Ac2 O5 Pt1 Ra1 (space group #127) by r2SCAN shifted to the HSE06 gap → static index of refraction (electronic only) 2.18, high-frequency relative permittivity 4.75, refractive index at 589 nm 2.24, long-wavelength birefringence 0.026, birefringence value (Δn) at λ = 589 nm 0.029, Abbe no. 26
Cr(NH3)4(OH)Cl2·2H2O (space group P-1) by r2SCAN+U+rVV10 → V/N 8.6 A^3/atom; vs observed: CrH17N4Cl2O3 (P21/c): volume = 9.15 Å³/atom (diffraction)
Sr2MgRh3Zn4 (space group P-4m2) by r2SCAN meta-GGA → ΔEf -0.35 eV/atom
LaBi3Se6 (space group P21/m) by r2SCAN+rVV10 → nearest-neighbour bond length d(Bi–Se) 2.77 Å, nearest-neighbour bond length d(La–Se) 3.04 Å